## B7N3P3As (Imm2), at 12 GPa
TASK results
theoretical energy band gap: 0.40 eV

## C7Si4Ti3 (R3m)
hybrid DFT (HSE06) results
theoretical energy band gap: 1.50 eV

## As3BIn4N2 (R3m)
PET-OMAD-S (machine-learned potential) results
c44: 20.76 GPa
ν_VRH: 0.359
longitudinal wave velocity of the polycrystalline aggregate: 4.256 km/s
S-wave velocity of the polycrystalline material: 1.994 km/s
Debye temperature ΘD from the average sound velocity: 247.1 K

## Sn3U (P4/mmm), (110)-plane biaxial strain: +4.5%
DFT (PBEsol) results
theoretical energy band gap: 0.00 eV
measured: unstrained Sn3U (Pm-3m): band gap = 0 eV (a metal, no gap)

## CoO6Pb2W (C2/m)
WC results
net magnetization: 0.30 Bohr magnetons per atom

## CsInI3 (R-3), +1.5% biaxial strain in the (0001) plane
MS0 results
strain energy per atom: 1.460 meV per atom
mean in-plane stress σ∥ (positive = tensile): 0.333 GPa

## C3Ge4Si5 (P3m1), (0001)-plane biaxial strain: +1.6%
r²SCAN-L results
mean density of states in a window of roughly ±0.4 eV centred on EF: 0.091 states/eV per atom

## cubic AlLaO3 (Pm-3m)
hybrid DFT (HSE06) results
photon energy at which the absorption coefficient reaches 10 μm⁻¹: 6.058 eV
reflectivity R(λ = 589 nm): 11.81 %
589 nm refractive index: 2.048
k at 589 nm: 0.000
193 nm refractive index: 2.849
k at 193 nm: 0.335
measured: AlLaO3 (R-3c): refractive index = 2 (at 1240 nm, spectroscopic ellipsometry)